Ti-W-Ni compound Ti3WNi2 (#123), lattice fixed to that of Ti3WIr2 by PBEsol → density of states within about 0.2 eV of the Fermi level 1.198 states/eV per atom, Drude plasma energy (mean over directions) 4.346 eV, Drude plasma energy (in the basal plane) 4.564 eV, Drude plasma energy (along c) 3.873 eV, resistivity times mean free path, ρλ (mean over directions) 8.005 10⁻¹⁶ Ω m², resistivity times mean free path, ρλ (in the basal plane) 7.154 10⁻¹⁶ Ω m²
MoP2 (molybdenum diphosphide) (#12), at 6 gigapascals by r2SCAN → lattice constant a 8.402 Å, lattice constant b 3.128 Å, lattice constant c 7.432 Å, density 6.155 g/cm³, mean distance to the nearest neighbour 2.369 Å, shortest distance from P to its first shell of neighbours 2.174 Å; vs experiment: MoP2 (C2/m): c = 7.472 Å (X-ray diffraction, on the paper's own axes)